Calculated properties

OFR2 gives VTaO4 (P21/c, #14) (remark: doubtful: it includes the strain energy of another functional's geometry) a formation energy from the elements of -2.74 eV/atom.
r²SCAN gives a substitutional zirconium impurity at the ytterbium site in YbCr2Si2 (I4/mmm, #139) (1 out of 5) (remark: doubtful: it relaxed to a cell whose proportions differ from the given one's by over 8%; 4f moments left out) a near-Fermi-level density of states (DOS, window half-width ≈ 0.4 eV) of 0.464 states/eV per atom, a spin polarization near E_F of -4.91 %, a total magnetization of the cell of 31.54 μB and a highest spin moment of any atom of 3.364 μB.
GGA-PBEsol predicts that Ti2Pt3Cu3 (R32, #155) has a near-Fermi-level density of states (DOS, window half-width ≈ 0.2 eV) of 0.425 states/eV per atom, a modulus of rigidity (Hill average) of 61.75 GPa, a Young's modulus (Voigt–Reuss–Hill average) of 166.7 GPa, a stiffness matrix element C11 of 256.9 GPa, a stiffness matrix element C12 of 122.3 GPa and a stiffness matrix element C13 of 153.3 GPa.
r²SCAN+D3(BJ) gives SrHfO3 (Pnma, #62) a calculated max. energy gap near E_F of 4.784 eV and a calculated energy gap between occupied and unoccupied states of 4.784 eV. Measurements on SrHfO3 (Pnma) find a band gap of 6.1 eV (film, spectroscopic ellipsometry).
PET-MAD-S 1.6+D3(BJ) (machine-learned potential) gives SiGe3S8 (P1) a formation energy from the elements of -0.57 eV/atom.
r²SCAN predicts that the Ta3NbC(1 1 0) surface (C2/m, #12) (d_slab = 9.4 Å) has a surface formation energy of 3.27 J m-2.
SCAN+rVV10 predicts that a substitutional bismuth impurity at the copper site in Mg4CuO5 (I4/mmm, #139) (1 out of 5) has a near-Fermi-level density of states (DOS, window half-width ≈ 0.4 eV) of 0.068 states/eV per atom, a spin polarization near E_F of -86.89 %, a total magnetization of the cell of 3 μB and a highest spin moment of any atom of 0.517 μB.
HSE06+D3 predicts that a sheet of WMoS2Se2 (C2/m) (1 layer) has an energy of cleavage of 0.31 J m-2.
LDA gives the CdS(11-20) surface (R3m, #160) (d_slab = 10.3 Å) a calculated minimum direct band gap of 1.470 eV. Experimentally, bulk CdS (wurtzite, P63mc) has a band gap of 2.42 eV (at Γ).
r²SCAN gives Mg4NiB15 (P1) (far pair) (remark: doubtful: the reference from which the result counts may be unsound) an E(pair) − E(isolated defects) of -1.164 eV.
r²SCAN+SOC predicts that a substitutional indium impurity at the magnesium site (next to 8 Mg and 4 Sc) in Mg5Sc4 (I4/mmm, #139) (x_In = 20%) has a near-Fermi-level density of states (DOS, window half-width ≈ 0.4 eV) of 0.821 states/eV per atom.
r²SCAN predicts that Np2Pt2In (P4/mbm, #127) has a near-Fermi-level density of states (DOS, window half-width ≈ 0.2 eV) of 0.913 states/eV per atom, a spin polarization near E_F of 43.74 % and a highest spin moment of any atom of 3.628 μB.
r²SCAN+rVV10 gives the Sc2MnRh3(1 0 0) surface (Cmmm, #65) (d_slab = 4.4 Å) a near-Fermi-level density of states (DOS, window half-width ≈ 0.2 eV) of 0.486 states/eV per atom, a spin polarization near E_F of -6.86 % and a highest spin moment of any atom of 4.254 μB.
r²SCAN predicts that Co3NiCu4 (Fmm2) has a formation energy from the elements of 0.14 eV/atom.
LDA gives a neutral missing iridium atom in WMoIrRh (Pmmm, #47) (supercell size: 32 atoms) a near-Fermi-level density of states (DOS, window half-width ≈ 0.4 eV) of 0.676 states/eV per atom.
HSE06 predicts that Hf5NbRu6 (Immm, #71) (remark: doubtful: it includes the strain energy of another functional's geometry) has a formation energy from the elements of -0.89 eV/atom.